Calculated properties

| Compound | Space group | System | Method | Mean atomic volume [Å³/atom] | measured |
|---|---|---|---|---|---|
| Hf2GaBi3 | P-4m2 | - | r2SCAN+rVV10 | 23.7 | - |
| fluorite-type AuIn2 | - | -0.8% uniaxial strain along [111] | PBEsol | 23.3 | unstrained AuIn2 (Fm-3m): volume 22.91 Å³/atom (diffraction) |